Calculated properties

Q: What does r²SCAN+rVV10 give for AgPSe4 (space group P-1, triclinic)?
A: The computed least direct gap slope with log volume is 1.03 eV and the hydrostatic bulk modulus is 11.4 GPa.

Task: estimate the r²SCAN+rVV10 result for Rb5Au3O2 (space group Pbam, orthorhombic).
Answer: computed least direct gap slope with log volume -0.46 eV and hydrostatic bulk modulus 24.8 GPa

Task: estimate the DFT-r2SCAN result for xenotime ErPO4 (remark: 4f levels left out).
Answer: computed least direct gap slope with log volume -8.02 eV and hydrostatic bulk modulus 158 GPa
In the lab, it shows a bulk modulus of 168 GPa.

Q: What does r²SCAN+rVV10 give for CsRb2Cu3As2 (space group R-3m, rhombohedral)?
A: The computed least direct gap slope with log volume is 0.18 eV and the hydrostatic bulk modulus is 26.8 GPa.

Task: estimate the r²SCAN+U result for La2NiAlO6 (space group C2/m, monoclinic).
Answer: computed least direct gap slope with log volume 0.18 eV, log moment slope with log volume 1.68 and hydrostatic bulk modulus 172 GPa

Q: What does r²SCAN+rVV10 give for ordered In0.5Al0.5Sb (space group R3m, rhombohedral)?
A: The computed least direct gap slope with log volume is -6.70 eV and the hydrostatic bulk modulus is 51.2 GPa.

Task: estimate the r²SCAN+rVV10 result for NaNdSe2 (space group R-3m, rhombohedral) (remark: 4f levels left out).
Answer: computed least direct gap slope with log volume 2.06 eV and hydrostatic bulk modulus 39.8 GPa

Task: estimate the DFT-r2SCAN result for In4Sb2S9 (space group P-3c1).
Answer: computed least direct gap slope with log volume 0.58 eV and hydrostatic bulk modulus 76.3 GPa

Q: What does r²SCAN+rVV10 give for PtP2S6 (space group R3, rhombohedral)?
A: The computed least direct gap slope with log volume is 0.67 eV and the hydrostatic bulk modulus is 24.6 GPa.

Task: estimate the DFT-r2SCAN result for ordered Mg0.5Hg0.5O (space group R-3m, rhombohedral).
Answer: computed least direct gap slope with log volume 1.98 eV and hydrostatic bulk modulus 96.7 GPa

Q: What does DFT-r2SCAN give for Ce3AgSiS7 (space group P63)?
A: The computed least direct gap slope with log volume is 0.62 eV, the log moment slope with log volume is 0.13 and the hydrostatic bulk modulus is 66.2 GPa.

Q: What does DFT-r2SCAN give for SnGe4O9 (space group C2)?
A: The computed least direct gap slope with log volume is 1.79 eV and the hydrostatic bulk modulus is 96.6 GPa.

Task: estimate the DFT-r2SCAN result for Cu2MnTe2 (space group F-43m, cubic).
Answer: computed least direct gap slope with log volume 0.65 eV, log moment slope with log volume 0.21 and hydrostatic bulk modulus 63.8 GPa

Task: estimate the r²SCAN+rVV10 result for wurtzite AlSb (space group P63mc).
Answer: computed least direct gap slope with log volume -2.79 eV and hydrostatic bulk modulus 57.3 GPa
In experiments on AlSb (zincblende, F-43m), the bulk modulus is 58 GPa.

Task: estimate the DFT-r2SCAN result for Li3VO4 (space group Pnma).
Answer: computed least direct gap slope with log volume -0.70 eV and hydrostatic bulk modulus 65.6 GPa

Task: estimate the DFT-r2SCAN result for BiScO3 (space group R3c, rhombohedral).
Answer: computed least direct gap slope with log volume 2.04 eV and hydrostatic bulk modulus 80.5 GPa

Q: What does DFT-r2SCAN give for InZrF5 (space group C2/c, monoclinic)?
A: The computed least direct gap slope with log volume is 1.16 eV and the hydrostatic bulk modulus is 10.0 GPa.

Task: estimate the DFT-r2SCAN result for CaHfO3 (space group R-3, rhombohedral).
Answer: computed least direct gap slope with log volume -2.42 eV and hydrostatic bulk modulus 137 GPa